Formula	Symmetry	Case	expt.	Theory	Remark	Result
BiLi<sub>5</sub>O	F-43m, #216	at 4 GPa	-	PBEsol	-	volume 15 Å³ per atom
SrAl2PbO6	P4/mmm	-	-	PBEsol	-	lattice constant a 3.781 Å; lattice constant c 7.505 Å; density 6.883 g/cm³; mean distance to the nearest neighbour 2.036 Å; shortest distance from Pb to its first shell of neighbours 2.621 Å; longest distance from Pb to its first shell of neighbours 2.674 Å
Nb<sub>4</sub>C<sub>3</sub>Al MAX phase	-	-	band gap 0 eV (Ti4AlN3 type, metallic, no gap)	PBEsol	-	calculated band gap 0.0 eV
trigonal Re$_{2}$S$_{3}$Se	#156	at the lattice parameters of W$_{2}$S$_{3}$Se	-	PBE	-	net magnetic moment 0.1 μB per atom
KBH<sub>8</sub>O<sub>7</sub>	P-1, #2	-	-	PBE+D3(BJ)	-	density 1.762 g/cm³; mean distance to the nearest neighbour 1.169 Å; lattice constant a 6.897 Å; lattice constant b 7.194 Å; lattice constant c 7.557 Å; mean distance from the K site to its first shell of neighbours 2.786 Å
NiCr<sub>3</sub>O<sub>6</sub>	R3, #146	-	-	LDA	not the ground state; doubtful	density of states within about 0.2 eV of the Fermi level 0.881 states/eV per atom; spin polarisation near the Fermi level 19.80 %
ordered Mg<sub>0.5</sub>Hg<sub>0.5</sub>S	P-4m2, #115	-	-	PBE	-	density 4.825 g/cm³; mean distance to the nearest neighbour 2.501 Å; lattice constant a 4.156 Å; lattice constant c 5.760 Å; mean distance from the Mg site to its 4 nearest neighbours 2.472 Å
ordered Sn<sub>0.5</sub>Ge<sub>2.5</sub>Pb<sub>2</sub>	I-4, #82	-	-	r²SCAN	-	formation energy 0.2 eV per atom
Ti<sub>2</sub>PbBaO<sub>6</sub>	Amm2, #38	-	-	PBEsol	-	lattice constant a 7.850 Å; lattice constant b 5.635 Å; lattice constant c 5.692 Å; density 7.074 g/cm³; mean distance to the nearest neighbour 2.031 Å; shortest distance from Ti to its first shell of neighbours 1.856 Å
zinc-blende GaN	F-43m	+0.75% biaxial strain in the (001) plane	unstrained GaN (cubic, F-43m): band gap 3.3 eV	PBE+D3(BJ)	-	calculated band gap 1.5 eV
In5P4As	R3m	+3% biaxial strain in the (0001) plane	-	GFN1-xTB (tight binding)	-	volume 28 Å³ per atom
mercury oxide (HgO)	P3<sub>2</sub>21, #154	-	a = 3.577, c = 8.681 Å (diffraction), density 11.14 g/cm³ (trigonal)	PBE+D3(BJ)	-	lattice constant a 3.650 Å; lattice constant c 8.811 Å; density 10.61 g/cm³
Cu2PbGeS4	I-4	-2.4% biaxial strain in the (001) plane	-	PBEsol	-	mean electron effective mass 0.42 electron masses
SnGaScO<sub>5</sub>	P2/m, #10	-	-	PBEsol	-	calculated band gap 2.0 eV
Ti2N2O	Cc	-3.6% biaxial strain in the (001) plane	-	PBEsol	doubtful	hole mass (harmonic mean over directions) 1.934 m_e
PdBe	Pm-3m, #221	on the lattice of MnPd	-	PW91	-	density of states within about 0.4 eV of the Fermi level 0.425 states/eV per atom
SnVSe<sub>4</sub>	P-3m1, #164	-	-	PBE+D3(BJ)	-	volume 22 Å³ per atom
NiAs-type chromium(II) selenide	-	+5.4% shear strain between [1-100] and [0001]	-	LAK	not the ground state	net magnetic moment 2.0 μB per atom
PbSnSi	P3m1, #156	-	-	PET-MAD-S 1.6 (machine-learned potential)	doubtful: it relaxed to a cell whose proportions differ from the given one's by over 8%	lowest optical phonon at the zone centre (negative if imaginary) 19.09 cm⁻¹
TaGe2	P6222	+1.5% uniaxial strain along [0001]	unstrained TaGe2 (CrSi2 type, P6222): a = 4.958, c = 6.751 Å, density 11.28 g/cm³ (pycnometric)	PBEsol	-	lattice constant a 4.930 Å; lattice constant c 6.840 Å; density 11.29 g/cm³; mean distance to the nearest neighbour 2.682 Å; shortest distance from Ta to its first shell of neighbours 2.693 Å; longest distance from Ta to its first shell of neighbours 2.867 Å
GaAl2N3	Cm	Cm order with 39% unlike pairs	-	HSE03	doubtful: it includes the strain energy of another functional's geometry	energy relative to the Cm order with 50% unlike pairs 1.571 meV/atom
SnRuSr<sub>2</sub>O<sub>6</sub>	I4/m, #87	-0.8% uniaxial strain along [001]	-	PBEsol	-	mean transverse strain 0.258 %
Ca4P2O	I4/mmm	+2.25% biaxial strain in the (110) plane, other dimensions held	-	LDA	-	static dielectric constant 37
hexagonal InNi<sub>2</sub>	-	-	volume 12.97 Å³/atom (diffraction)	optB88-vdW	-	volume 14 Å³ per atom